DFT results

Calculations on monoclinic Ti4NbN5 (space group C2/m, No. 12) (uniaxial strain ∥ [100]: -2%) with DFT (PBE) yield a volume of 10 Å³ per atom. With DFT (PBE), we obtain for cubic KLaHf2O6 (space group Fm-3m, No. 225) a volume of 14 Å³ per atom. With GFN1-xTB (tight binding), we obtain for InGa3O6 (space group Cm) (+1.6% uniaxial strain along [001]) a volume of 12 Å³ per atom. Calculations on tetragonal lithium manganese phosphate (LiMnPO4) (space group P-42_1m, No. 113) with DFT (PBEsol) (remark: not the ground state) yield a volume of 13 Å³ per atom. Experimentally, LiMnPO4 (Pnma) has a volume of 10.81 Å³/atom (diffraction).